Formula & Symmetry & Case & Method & Remark & Result & experiment \\
\hline
ordered CsHg$_{0.75}$Zn$_{0.25}$InTe$_{3}$ & C2/c & - & r²SCAN & - & volume 40.8 Å³ per atom & - \\
SrTa$_{4}$O$_{11}$ & P6$_{3}$22 & - & HSE06 & - & calculated band gap 5.10 eV & - \\
SrThV2O6 & P21/m & - & r²SCAN+U & - & calculated least direct gap 1.31 eV & - \\
Ti$_{3}$MoC$_{4}$ & P6$_{3}$/mmc & - & r²SCAN & - & volume 10.1 Å³ per atom & - \\
Ca2GaAlO5 & Ima2 & (010) surface & r²SCAN & - & surface energy 1.46 J/m² & - \\
SiC & P6$_{3}$/mmc & (10$\bar{1}$2) facet & r²SCAN & may be polar & surface energy 2.61 J/m² & SiC (phase not stated): mean surface energy 2.8 J/m² (ceramic) \\
AgBiTi$_{2}$O$_{6}$ & R3 & - & optB86b-vdW & - & magnetic moment 0.00 μB per atom & - \\
La$_{2}$Pd$_{11}$Ga$_{3}$Th$_{4}$O$_{10}$ & Cmcm & - & r²SCAN & - & density 9.66 g/cm³; energy above competing phases 52 meV/atom; cohesive energy 6.10 eV/atom; states at Fermi level 0.23 per eV per atom & - \\
Ti$_{3}$N$_{2}$ & Pnma & - & r²SCAN & - & formation energy -1.66 eV per atom & - \\
Y$_{4}$C$_{7}$ & P2$_{1}$/c & - & HSE06 & - & calculated band gap 1.18 eV & - \\
MgGaF$_{3}$ & R3m & - & r²SCAN+rVV10 & - & bulk modulus 70 GPa & - \\
Co$_{2}$AlGe$_{2}$ & P4/nmm & - & r²SCAN+rVV10 & - & density 7.17 g/cm³; energy above competing phases 171 meV/atom; cohesive energy 4.46 eV/atom; states at Fermi level 0.42 per eV per atom & - \\
MnFeCoAl2B2 & P2/m & double counting: fixed, bands: r2scan, kelvin: 600 & r²SCAN+DMFT at 600 K with a fixed double counting & - & resistivity's change with a tenth of the assumed scattering rate 40 %; paramagnet's electronic thermal conductivity at 600 K by DMFT 7.3 W/(m K) & - \\
HoRhGe$_{2}$ & Immm & (103) facet & r²SCAN & - & work function 4.08 eV & - \\
HfTiSn2O6 & R3 & - & r²SCAN & - & bulk modulus 31 GPa & - \\
Ba$_{2}$Fe$_{4}$OS$_{5}$ & Pmc2$_{1}$ & gap: HSE06, wavelength: 193, period: 100, width: 30, height: 150 & r²SCAN with the gap of HSE06, with independent particles & - & film's refractive index n at 193 nm 2.26; film's extinction coefficient k at 193 nm 1.18 & - \\
Tl$_{2}$Ca$_{2}$O$_{5}$ & C2/m & (101) facet & r²SCAN & - & surface energy 1.03 J/m² & - \\
Ba4Mn2O7 & Cmce & - & r²SCAN & - & formation energy -2.68 eV per atom & - \\
Cs$_{2}$PtTe$_{2}$ & Immm & - & r²SCAN+rVV10 & - & volume 37.5 Å³ per atom & - \\
Rb$_{2}$HTeI & R3m & - & r²SCAN+rVV10 & - & calculated band gap 3.11 eV & - \\
PbCu$_{2}$GeS$_{4}$ & I$\bar{4}$2m & - & HSE06 & - & calculated least direct gap 2.41 eV; calculated band gap with spin-orbit coupling 1.44 eV; density 5.22 g/cm³; energy above competing phases 37 meV/atom & PbCu2GeS4 (P31): smallest direct gap 1.78 eV (powder, diffuse reflectance); PbCu2GeS4 (phase not stated): band gap 1.55 eV (trigonal) \\
Cs$_{2}$InSb$_{2}$ & Pnma & - & r²SCAN+rVV10 & - & magnetic moment 0.00 μB per atom & - \\
Sn$_{6}$ON$_{7}$ & R3m & (0001) facet & r²SCAN & - & surface energy 1.01 J/m² & - \\
MgFeTi$_{4}$O$_{10}$ & Amm2 & - & Boltzmann equation in r²SCAN+U & without scattering by spins & ratio of the best direction's lattice thermal conductivity to the worst's at 300 K by the Boltzmann equation in r2SCAN+U 1.21; lattice thermal conductivity in its worst direction at 300 K by the Boltzmann equation in r2SCAN+U 6.80 W/(m K); mean lattice thermal conductivity at 300 K by the Boltzmann equation in r2SCAN+U 7.60 W/(m K) & - \\